Computed values

HSE06 predicts that cubic trisilicon tetranitride (+2% biaxial strain in the (111) plane) (remark: without LO-TO splitting) has a highest phonon wavenumber at q = 0 (without LO–TO splitting) of 954 1/cm. In experiments on unstrained Si3N4 (beta, P63/m), the highest zone-centre phonon is 1045 cm⁻¹ (ceramic, 300 K, micro-Raman).

MACE-MPA-0 (machine-learned potential) gives Bi2In2S3O3 (P1) an E_f of -0.89 eV/atom.

PET-OMat-S (machine-learned potential) gives Ba2TiSnS6 (R-3) (remark: doubtful: the cell and its end members may not have kept one structure) an energy of mixing ΔE_mix (reference states: BaSnS3 and BaTiS3, both in space group R-3c) of 26.25 meV/atom.

AM05 predicts that AgLa2 (P4/mmm) has an E_f of -0.14 eV/atom.